First-principles data

- Ba2 F6 Fe1 in I4/mmm, #139, FM: r²SCAN-L highest spin moment of any atom 3.636 μ_B; vs measured: Ba2 F6 Fe1 (I4/mmm): ordered moment = 3.46 μB (for Fe, 4.2 K)
- B2 Ca1 Pb2 Se6 in C2/m, #12: r²SCAN0 computed band-gap energy 2.4 eV
- ordered Cd<sub>0.25</sub>Hg<sub>0.75</sub>S in Amm2, #38: revPBE0 computed band-gap energy 1.5 eV
- BaHfSn2O6 in P4mm: HSE06 computed minimum direct band gap 4.332 eV
- C<sub>4</sub>H<sub>5</sub>BrN<sub>2</sub>O in P-1, #2, P = 3 GPa: PET-MAD-S 1.6+D3(BJ) (machine-learned potential) cell volume per atom 9 Å3/atom; vs measured: C4H5BrN2O (P-1) at ambient pressure: volume = 11.53 Å³/atom (293 K, diffraction)
- V5Pd in C2/m: r²SCAN electronic DOS in a window of about ±0.2 eV centered on the Fermi energy 0.848 states/eV per atom
- HfSSe in C2/m: rev-vdW-DF2 computed minimum direct band gap 0.638 eV
- ordered Sr<sub>0.5</sub>Ca<sub>0.5</sub>PdO<sub>3</sub> in Amm2, #38, -1.6% axial strain in the [010] direction: r²SCAN (remark: doubtful) effective mass of electrons 1.42 m₀
- Ga1 Hg1 Ir2 in Fm-3m, #225: vdW-DF-cx bulk elastic modulus 221 GPa
- As2 Au1 Ba4 Cu1 in P4/mmm, #123: HSE12s computed band-gap energy 0.6 eV
- ordered Hg<sub>0.5</sub>Cd<sub>0.5</sub>Se<sub>0.5</sub>Te<sub>0.5</sub> in P3m1, #156: Stillinger-Weber (force field) (remark: without LO-TO splitting) highest-frequency Γ mode without LO–TO splitting 239 cm-1
- Ir1 Si2 Ti2 in P4/mbm, #127: TM electronic DOS in a window of about ±0.2 eV centered on the Fermi energy 0.504 states/eV per atom
- As1 Lu1 O4 in P2<sub>1</sub>/c, #14: r²SCAN+D3(BJ) formation energy from the elements -2.5 eV per atom
- Mg5 S4 Te2 Zn1 in P3m1, #156: PBEsol D<sub>calc</sub> 3.138 g/cm³, average nearest-neighbour interatomic distance 2.488 Å, unit-cell parameter a 4.145 Å, c-axis lattice parameter 20.29 Å, avg. NN distance at the Mg site (4 neighbors) 2.570 Å
- Cd2 O6 W1 Zn1 in P2<sub>1</sub>/c, #14, shear strain of +1.5% between the [001] and [010] directions: r²SCAN (remark: doubtful) direction-averaged hole mass m<sub>h</sub> (harmonic mean) 0.733 m₀
- SrFeBi2O6 in R3, +3% uniaxial strain along [0001]: PBEsol cell volume per atom 15 Å3/atom
- Hf2 N2 Se1 in Immm, #71: SevenNet-0+D3(BJ) (machine-learned potential) cell volume per atom 17 Å3/atom
- Ge2 Ta2 W1 in P4/mbm, #127: rev-vdW-DF2 cell volume per atom 16 Å3/atom
- Cd1 Pd2 Pt5 in I4/mmm, #139: MACE-MPA-0 (machine-learned potential) cell volume per atom 16 Å3/atom
- ordered FeAl<sub>1.5</sub>Ga<sub>0.5</sub> in C2, #5, lattice fixed to that of Ru<sub>2</sub>Al<sub>3</sub>Ga: TPSS (remark: doubtful: the gap is so narrow that the bands may be crossed or inverted) computed minimum direct band gap 0.568 eV
- As2 S2 Sb4 Se1 in P1, #1, P1-type ordering: optB88-vdW (remark: doubtful: it includes the strain energy of another functional's geometry) formation energy from the elements -0.2 eV per atom
- Mg1 Mn1 Ru2 in R-3m, #166: MS-B86bl (remark: doubtful: it includes the strain energy of another functional's geometry) formation energy from the elements 0.1 eV per atom
- HfGeO4 in Cmmm, -3.6% biaxial strain in the (100) plane, other dimensions held: HSE06 average nearest-neighbour interatomic distance 1.891 Å, minimum distance from O to its nearest neighbors 1.859 Å, d<sub>max</sub> from O to its first coordination shell 2.013 Å
- Pb5 S3 Se2 Sn1 Te1 in Cm, #8: PET-OMat-S (machine-learned potential) formation energy from the elements -0.5 eV per atom
- Ca8 Cd1 Sn1 Zn6 in Cmmm, #65: PET-OMat-S (machine-learned potential) formation energy from the elements -0.3 eV per atom
- Nb2 Pt1 S6 in C2/m, #12, (001)-plane biaxial strain: +2.4%: r²SCAN+D3(BJ) d<sub>max</sub> from Nb to its first coordination shell 2.598 Å, relative change in the (001) interplanar spacing -0.626 %
- Au6In5Bi in R32, +3% uniaxial strain along [1-100]: PET-OMAD-S (machine-learned potential) energy relative to the unstrained structure 1.409 meV/atom, applied uniaxial stress (σ > 0 for tension) 0.575 GPa
- Cd5ZnSe4Te2 in P3m1: PBEsol G<sub>Hill</sub> 14.45 GPa, isotropic Young's modulus in the Voigt–Reuss–Hill (VRH) scheme 39.43 GPa, C<sub>11</sub> 66.53 GPa, C<sub>12</sub> 39.85 GPa, C<sub>13</sub> 34.93 GPa, C<sub>33</sub> 83.94 GPa
- Ba2 O7 Sb2 in C2/m, #12: PBEsol effective mass of electrons 0.55 m₀
- Cu1 In2 Mn1 Pt2 Ti2 in P-4m2, #115, lattice fixed to that of Ti<sub>2</sub>MnPt<sub>2</sub>CuAl<sub>2</sub>: MACE-MPA-0 (machine-learned potential) C<sub>44</sub> 114.4 GPa, isotropic Poisson ratio (VRH) 0.417, longitudinal acoustic velocity (polycrystalline average) 5.184 km/s, polycrystalline shear wave velocity 1.957 km/s, Θ<sub>D</sub> (elastic) 273.0 K
- Hf1 S1 Si1 in P4/nmm, #129: rVV10 cell volume per atom 17 Å3/atom; vs measured: volume = 16.52 Å³/atom (diffraction)
- BaMnAs2O8 in C2/m: MACE-MPA-0 (machine-learned potential) cell volume per atom 15 Å3/atom